Simulation summary

[hybrid DFT (HSE06)] In2ZrBr6 (space group No. 87): theoretical band gap = 2.98 eV
[hybrid DFT (HSE06)] KLaBe3O5 (space group No. 150): theoretical band gap = 1.61 eV
[hybrid DFT (HSE06)] UWO6 (space group No. 148): theoretical band gap = 3.08 eV
[DFT (r2SCAN)] LiMgH3 (space group No. 155): theoretical band gap = 4.57 eV
[hybrid DFT (HSE06)] ilmenite NaBiO3 (space group R-3): theoretical band gap = 2.64 eV [lab value: band gap 2.62 eV]
[hybrid DFT (HSE06)] PbAlF5 (space group No. 13): theoretical band gap = 7.00 eV
[r2SCAN+rVV10] Ba4Ge4H (space group No. 59): theoretical band gap = 0.00 eV
[hybrid DFT (HSE06)] Cs2ThI6 (space group No. 225): theoretical band gap = 3.83 eV
[r2SCAN+rVV10] La4C2Br5 (space group Immm): theoretical band gap = 0.00 eV
[DFT (PBE)] HfSiSe (hafnium silicon selenide) (space group No. 129): theoretical band gap = 0.00 eV
[r2SCAN+rVV10] Zn2(BO3)(OH) (space group No. 4): theoretical band gap = 3.54 eV [lab value: band gap 5.33 eV (powder, 295 K, diffuse reflectance)]
[DFT (r2SCAN)] CaSO4 (space group I-4): theoretical band gap = 5.76 eV
[GW (G0W0 from r2SCAN)] CdAlBSe4 (space group No. 82): theoretical band gap = 3.34 eV
[DD-r2SCANH] calcium ferrite-type CaAl2O4: theoretical band gap = 8.44 eV
[hybrid DFT (HSE06)] L-antimony(III) oxyfluoride: theoretical band gap = 4.27 eV
[hybrid DFT (HSE06)] tungstenite (tungsten disulphide) (space group No. 194): theoretical band gap = 1.57 eV [lab value: band gap 1.32 eV (indirect, bulk)]
[hybrid DFT (HSE06)] Nd2Ti2O7 (space group Fd-3m) (remark: 4f levels left out): theoretical band gap = 4.47 eV
[hybrid DFT (HSE06)] LaB3O6 (lanthanum metaborate) (space group No. 14): theoretical band gap = 6.93 eV
[DFT (PBE)] LaRhS (space group P213): theoretical band gap = 0.41 eV
[hybrid DFT (HSE06)] Cs2ZnI4 (cesium tetraiodozincate) (space group No. 11): theoretical band gap = 4.18 eV
[DFT (r2SCAN)] BaPdP (space group No. 198): theoretical band gap = 0.00 eV
[hybrid DFT (HSE06)] SrCd2Br6 (space group No. 148): theoretical band gap = 4.20 eV
[hybrid DFT (HSE06)] Li3LuBr6 (space group No. 5): theoretical band gap = 5.70 eV
[DFT (PBE)] YScPd2 (space group No. 225): theoretical band gap = 0.00 eV